Simulation summary

Task: estimate the DFT-PBE result for CdHgZn$_{3}$S$_{5}$ (R3m) (remark: doubtful: it includes the strain energy of another functional's geometry).
Answer: E$_{form}$ -0.59 eV per atom

Task: estimate the DFT-PBEsol result for Fe$_{3}$CoNi$_{4}$ (Pm).
Answer: average nearest-neighbor distance around Co (CN = 12) 2.468 Å and average nearest-neighbor distance around Ni (CN = 12) 2.470 Å

Task: estimate the DFT-PBEsol result for the (100) surface of IrO2 (P42/mnm) (11.2 Å film).
Answer: work function φ 6.15 eV

Q: What does MACE-MPA-0+D3(BJ) (machine-learned potential) give for Zn substituting for Al in AlTaO4 (I41md) (1 in 6)?
A: The substitution energy is 5.21 eV.

Task: estimate the DFT-PBE result for the (100) surface of WMoN2 (Imm2) (8.6 Å film).
Answer: work function φ 4.41 eV

Task: estimate the DFT-PBE result for the (100) face of CaCo$_{2}$P$_{2}$ (I4/mmm) (t$_{film}$ = 7.7 Å).
Answer: computed electronic band gap 0.00 eV

Task: estimate the DFT (r2SCAN) result for the (11-20) surface of Ga2Al3As4Sb (R3m) (8.2 Å film).
Answer: ionization energy 5.30 eV

Q: What does DFT-PBEsol give for boron on the carbon site (site 3 of 3) in Si$_{5}$C$_{3}$Ge$_{2}$ (R3m) (8.33% B doping)?
A: The lattice parameter a is 3.259 Å, the lattice parameter c is 44.57 Å, the average bond length at the dopant site (4 nearest neighbors) is 1.966 Å and the relative change in volume per atom is 1.556 %.

Q: What does MACE-MPA-0 (machine-learned potential) give for boron on the germanium site (site 3 of 6) in Ge$_{6}$SiC (P3m1) (substitution level 1/24)?
A: The substitution energy is 0.37 eV.

Q: What does r2SCAN+SOC give for the (100) surface of AuSn2Sb2 (Aea2) (13.1 Å film)?
A: The work function φ is 4.28 eV.

Task: estimate the SevenNet-l3i5 (machine-learned potential) result for the (010) face of CoFe (Cmmm) (t$_{film}$ = 8.0 Å).
Answer: surface energy γ 2.54 J m⁻²

Task: estimate the LAK result for a two-dimensional (2D) nanosheet of CdCl$_{2}$ (R$\bar{3}$m) (1 layer thick).
Answer: ionization energy 8.50 eV

Task: estimate the PET-MAD-S 1.6 (machine-learned potential) result for Ti$_{4}$NbRuC$_{3}$N$_{3}$ (Pm).
Answer: Hill shear modulus 141.1 GPa, aggregate Young's modulus Y (VRH) 354.7 GPa, highest Gamma-point phonon wavenumber of the calculated cell 711.2 1/cm, energy relative to the composition-weighted average of Ti$_{4}$Nb$_{2}$C$_{3}$N$_{3}$ and Ti$_{4}$Ru$_{2}$C$_{3}$N$_{3}$ in their Pm forms -23.80 meV/atom, Poisson's ratio (Voigt–Reuss–Hill average) 0.257 and polycrystalline longitudinal sound velocity 8.256 km/s

Q: What does DFT (r2SCAN) give for Sb_Pt in K₂PtCl₄ (potassium tetrachloroplatinate) (P4/mmm) (1 of 4 replaced)?
A: The net spin magnetic moment per cell is 1 μB and the max. atomic spin moment m$_{s}$ is 0.289 μB.

Q: What does LAK give for NbVSn$_{2}$O$_{8}$ (Immm) (remark: doubtful: it includes the strain energy of another functional's geometry)?
A: The E$_{form}$ is -2.43 eV per atom.

Q: What does hybrid DFT (HSE06) give for the (010) face of GeSi$_{3}$ (P2$_{1}$/m) (hydrogen-terminated film, 7.8 Å thick)?
A: The computed electronic band gap is 2.36 eV.

Q: What does DFT-PBE give for the (10$\bar{1}$0) face of AgTiGe (P$\bar{6}$2m) (t$_{film}$ = 17.5 Å)?
A: The computed electronic band gap is 0.00 eV.

Q: What does DFT-PBEsol give for a neutral silver-on-copper antisite in AgCu$_{2}$Sn (Cmcm) (cell size N$_{atoms}$ = 32)?
A: The density of states within about 0.4 eV of the Fermi energy is 0.281 states/eV per atom.

Q: What does DFT (LDA) give for the (100) face of TaRe (Cmmm) (t$_{film}$ = 11.0 Å)?
A: The work function φ is 4.27 eV.

Task: estimate the DFT-PBEsol result for Ni.
Answer: density of states within about 0.4 eV of the Fermi energy 1.483 states/eV per atom, DOS spin polarization near E$_{F}$ -63.50 % and max. atomic spin moment m$_{s}$ 0.643 μB
In the lab, Ni (Fm-3m) shows an ordered moment of 0.62 μB (for Ni, neutron scattering).

Q: What does rVV10 give for a two-dimensional (2D) nanosheet of WMoS$_{2}$Te$_{2}$ (Cm) (2 ML)?
A: The electron affinity χ is 4.20 eV.

Q: What does DFT-PBEsol give for the (010) surface of NbWB2 (Amm2) (9.6 Å film) (remark: doubtful: it includes the strain energy of another functional's geometry)?
A: The surface energy γ is 4.24 J m⁻².

Task: estimate the DFT (r2SCAN) result for the (110) face of Hf$_{5}$CN$_{4}$ (I4/m) (t$_{film}$ = 5.1 Å) (remark: doubtful: it includes the strain energy of another functional's geometry).
Answer: surface energy γ 2.26 J m⁻²

Task: estimate the PBE+D4 result for a neutral arsenic-on-indium antisite in InGaAs$_{2}$ (P3m1) (36-atom supercell, referenced to the pure elements) (remark: doubtful: it includes the strain energy of another functional's geometry).
Answer: formation energy E$_{f}$ 1.37 eV